1. SnNi2Rh (space group P4/mmm): PBEsol+SOC density of electronic states g(E) within roughly 0.2 eV on either side of the Fermi level 1.072 states/eV per atom, maximum local spin moment 0.210 μ_B, maximum magnitude of the site-projected orbital moment 0.018 μ_B
2. CsCl-type ZnLu: DFT-r2SCAN V/N 20.7 Å3/atom; vs experimental value: volume = 21.27 Å³/atom (diffraction)